When Ta₃Li intermetallic (#223) is calculated with optB86b-vdW, the average DOS within approximately ±0.2 eV of the Fermi level is 1.204 states/eV per atom. When body-centered cubic Ni is calculated with DFT (PBE), the average DOS within approximately ±0.2 eV of the Fermi level is 1.628 states/eV per atom, the mean Fermi speed is 2.703 10⁵ m/s, the spin polarisation in the vicinity of the Fermi level is -69.13 % and the highest spin moment of any atom is 0.613 μB. Measurements on Ni (Fm-3m) find an ordered moment of 0.62 μB (for Ni, neutron scattering). When Ge₂Ga₂Te₅ (#164) is calculated with MS2, the average DOS within approximately ±0.2 eV of the Fermi level is 0.360 states/eV per atom. When fluorite-type CoSi₂ (#225) is calculated with LAK, the average DOS within approximately ±0.2 eV of the Fermi level is 0.327 states/eV per atom and the mean Fermi speed is 7.722 10⁵ m/s.